Calculated properties

gamma-Si3N4, Ga_Si (4-fold site), sublattice concentration 1/12 by PBE+D3(BJ) (remark: doubtful: it includes the strain energy of another functional's geometry) -> ΔE_sub 3.43 eV
PbSiN2 [P3m1, No. 156], two-dimensional crystal, 1-layer slab by HSE06@PBE (remark: doubtful) -> E_vac − E_VBM 6.55 eV
Ga2NP [R3m, No. 160], (11-20) facet, 7.1 Å thick film by DFT-PBEsol -> computed lowest direct bandgap 1.018 eV
AlInN2 [Cm] by DFT-PBEsol -> computed max. energy gap near EF 1.195 eV, computed energy gap between occupied and unoccupied states 1.195 eV; vs experiment: Al0.5In0.5N (alloy, wurtzite, P63mc): optical gap 2.56 eV (film, sputtered on sapphire, degenerate n-type 10^20-10^21 cm-3, Burstein-Moss shifted)
PtCu3 [P2/m] by DFT-r2SCAN (remark: doubtful: it includes the strain energy of another functional's geometry) -> formation enthalpy -0.09 eV atom⁻¹; vs experiment: PtCu3 (Pm-3m): formation enthalpy -43.19 kJ/mol, or -0.1119 eV/atom (powder, direct synthesis calorimetry)
InGaAl2P4 [R3m], (11-20) surface, 3.9 Å film by DFT-r2SCAN (remark: doubtful: it includes the strain energy of another functional's geometry) -> surface energy 0.71 J m-2
B2 NiAl, (110) facet, 6.1 Å thick film by DFT-PBEsol -> surface energy 1.80 J m-2
BeZn2S3 [P3m1, No. 156], (11-20) facet, 7.3 Å thick film by DFT-r2SCAN -> CBM depth below vacuum 2.91 eV
ScAl [R-3m, No. 166], neutral H_i, +4.5% biaxial (111) strain, 32-atom supercell, Sc-rich conditions by DFT (LDA) (remark: doubtful: it includes the strain energy of another functional's geometry) -> formation enthalpy -0.30 eV
PtSSe [P3m1, No. 156] by DFT-PBEsol (remark: doubtful) -> density of states within about 0.2 eV of the Fermi energy 0.151 states/eV per atom
PdNiGe2 [Pmc21, No. 26], (010) facet, 12.0 Å thick film by DFT-PBEsol -> density of states within about 0.2 eV of the Fermi energy 0.484 states/eV per atom
In6P3As2Sb [P1], neutral P-on-As antisite (site 2 of 2), 24-atom cell, from the pure elements by DFT-PBEsol (remark: doubtful) -> formation enthalpy 0.04 eV
ZrSnSe4 [P2/m], sheet, 2 layers by PBE+D3(BJ) -> density of states within about 0.2 eV of the Fermi energy 0.215 states/eV per atom
TiIrSi2 [Pmc21] by DFT-PBEsol -> density of states within about 0.2 eV of the Fermi energy 0.611 states/eV per atom
ScInO3 [R-3, No. 148] by DFT (LDA) (remark: doubtful: it includes the strain energy of another functional's geometry) -> formation enthalpy -2.91 eV atom⁻¹
rocksalt MgS, As_S, 12.5% As doping by PBEsol+D3 (remark: doubtful) -> cell spin magnetic moment 0.403 μB, highest spin moment of any atom 0.097 μB
VNbO4 [Imm2], (100) surface, 5.9 Å film by HSE06+D3(BJ) -> net magnetization 0.33 μB per atom
As2Sb2SeS2Te3 [P-1] by PBE+D3(BJ) -> average distance from Se to its 3 nearest neighbors 2.754 Å
4H-SnS2 [P63mc, No. 186], two-dimensional crystal, 1-layer slab by r2SCAN+D3(BJ) -> E_vac − E_VBM 7.09 eV; vs experiment: SnS2 (P-3m1): ionisation energy 6.44 eV (single crystal, 300 K, slight surface contamination, possible band bending, XPS)
Bi2PV3C6, two-dimensional crystal by DFT (LDA) (remark: doubtful) -> E_vac − E_VBM 6.14 eV
CoNiB2 [Amm2] by MACE-MPA-0 (machine-learned potential) -> bulk modulus B 253 GPa
beta-Li3AsO4, N_O (site 3 of 3), sublattice concentration 1/16 by DFT-PBEsol -> ΔE_sub 5.30 eV
Ca4SeS3O12 [Pm, No. 6] by MACE-MPA-0 (machine-learned potential) -> volume per atom 14.5 Å^3/atom
NbWS4 [Pm, No. 6], two-dimensional crystal, number of layers: 2 by DFT-r2SCAN -> work function Φ 6.09 eV